Calculated properties

Within DFT (PBEsol), a (100)-oriented In5Ti2Zr surface (space group I4/mmm) (10.6 Å thin film) is found to have a DOS within ~0.2 eV of EF of 0.831 states/eV per atom. Ti replacing Sc (Ti_Sc) (site 1 of 2) in Sc2S3 (discandium trisulfide) (space group Fddd) (1/16 substitution) was studied in DD-r2SCANH (remark: doubtful), where its theoretical largest spacing between adjacent energy levels near the Fermi level equals 1.343 eV and its theoretical gap between the highest occupied and lowest unoccupied levels equals 1.343 eV. As measured, Sc2S3 (Fddd) has an optical gap of 2.53 eV (at an unstated temperature, by diffuse reflectance, on a powder). Within DFT (PBEsol), N substituting for O (site 1 of 4) in MgW2O6 (space group Pmn21) (1 in 24) is found to have a DOS within ~0.4 eV of EF of 0.310 states/eV per atom. A neutral Ti antisite on the Hf site (Ti_Hf) in Ti3WHfC5 (space group R3m) (periodic cell with 40 atoms) was studied in r2SCAN meta-GGA, where its mean outward relaxation of the nearest neighbours around the defect equals -0.050 Å and its max. displacement of host atoms equals 0.051 Å. ordered Hf0.5Ti1.5P (space group I4mm) was studied in DFT (PBEsol), where its formation energy from the elements equals -1.17 eV/atom. Within DFT (PBEsol), a (110)-oriented Pd8Si2S surface (space group C2/m) (3.8 Å thin film) is found to have a work function Φ of 4.65 eV. Si replacing Ga (Si_Ga) (site 4 of 4) in Ga6AsSb5 (space group R3) (1/12 substitution) was studied in HSE06 hybrid DFT, where its theoretical largest spacing between adjacent energy levels near the Fermi level equals 0.409 eV and its theoretical gap between the highest occupied and lowest unoccupied levels equals 0.000 eV. Al3Mo2V2 (space group R-3m) was studied in r2SCAN-L, where its DOS within ~0.2 eV of EF equals 0.781 states/eV per atom.